SrVCoP$_2$ (I$\bar{4}$m2), Cu substitutional on Co (Cu$_\text{Co}$), 1-in-5 replacement by HSE06 => density of states within about 0.4 eV of the Fermi level 0.244 states/eV per atom, spin polarisation near the Fermi level 44.58 %, net spin moment of the cell 13.98 μB, largest spin moment on one atom 1.729 μB
ZnBi$_2$O$_4$ (C2/m) by PBEsol => theoretical smallest direct gap 1.970 eV
Ga$_4$Al$_2$P$_3$Sb$_3$ (P3m1), Pb substitutional on Ga (Pb$_\text{Ga}$) (site 2 of 4), 1-in-12 replacement by vdW-DF3-opt2 (remark: doubtful: it includes the strain energy of another functional's geometry) => substitution energy 1.7 eV
Ca$_3$Ag$_6$Sn$_4$Si$_2$ (C2/m) by HSE06 => theoretical band gap 0.0 eV
Ge3O4, (010) film, about 12 Å thick, with S for the outermost O by HSE06 => ionization potential 5.4 eV
Mg3Ga (P-6m2), neutral Mg interstitial, 48-atom cell by PBEsol => largest shift of a host atom 2.748 Å
ordered In$_{0.875}$Al$_{0.125}$As (Pmm2) by SCAN+rVV10 => theoretical gap between filled and empty levels 0.117 eV
InGa6AlN8 (P3m1) by HISS => theoretical widest gap near the Fermi level 2.800 eV, theoretical gap between filled and empty levels 2.800 eV
Ga$_6$N$_5$Sb (Pm), neutral O at an interstitial site (O$_\text{i}$), supercell of 24 atoms by r²SCAN => density of states within about 0.4 eV of the Fermi level 0.089 states/eV per atom
YTlGeBr$_6$, (11-20) film, thickness ≈ 14 Å, indices referred to the ordered cell by LDA => electron affinity 3.5 eV
CdBe$_2$Se$_3$ (Cc) by PBEsol => volume 20 Å³/atom
BeZn3S4 (P-43m), Ga substituting for Zn, 1 in 12 by PBEsol => substitution energy 1.8 eV
Ti$_2$MnTe$_6$ (P$\bar{3}$m1), neutral antisite Ti on the Mn sublattice (Ti$_\text{Mn}$), supercell of 36 atoms by HSE12 => net spin moment of the cell 10.55 μB, largest spin moment on one atom 4.115 μB
beta-MoGe2 (I4/mmm), Pb substituting for Mo, 20% Pb by optB88-vdW => density of states within about 0.4 eV of the Fermi level 0.465 states/eV per atom
CaScB$_4$(11$\bar{2}$0) surface (P6/mmm), thickness t = 9.5 Å by LDA (remark: doubtful) => work function 3.2 eV
NbNi$_2$Al(10$\bar{1}$0) surface (P6$_3$/mmc), thickness t = 10.4 Å by v2-sregTM => theoretical band gap 0.0 eV [observed: bulk NbNi2Al (Fm-3m): band gap 0 eV (a metal, no gap)]
CrSCl (Pmmn), neutral antisite S on the Cl sublattice (S$_\text{Cl}$), supercell of 24 atoms by vdW-DF2 => net spin moment of the cell 23 μB, largest spin moment on one atom 2.877 μB
WAl (Fd-3m) by r²SCAN => theoretical band gap 0.0 eV
KSc$_2$F$_7$ (Cmmm), Ti substitutional on Sc (Ti$_\text{Sc}$), Ti doping level: 25% by r²SCAN => net spin moment of the cell 1 μB, largest spin moment on one atom 0.907 μB
Ba3Sr4 (I4/mmm), (101) surface, 9.5 Å film by PBEsol => density of states within about 0.2 eV of the Fermi level 1.547 states/eV per atom
ordered Cd$_{0.6}$Zn$_{0.4}$S, (100) film, approx. thickness: 8 Å, orientation: {110} (parent cubic basis), substitution: Te for outermost S by LDA => electron affinity 4.0 eV
B11 TiAu (P4/nmm), Co substituting for Ti, 1 in 16 by r²SCAN => substitution energy 1.6 eV
La$_3$YGa$_4$ (P4/mmm), neutral Y-site vacancy (V$_\text{Y}$), vs. pure elements, 32 atoms/cell by LDA (remark: doubtful: it includes the strain energy of another functional's geometry) => formation energy 2.9 eV
Ta$_3$IrRh$_2$ (P4/mmm), neutral Ta-site vacancy (V$_\text{Ta}$) (next to 4 Ir, 4 Rh and 4 Ta), supercell of 24 atoms by HSE12s => density of states within about 0.4 eV of the Fermi level 0.621 states/eV per atom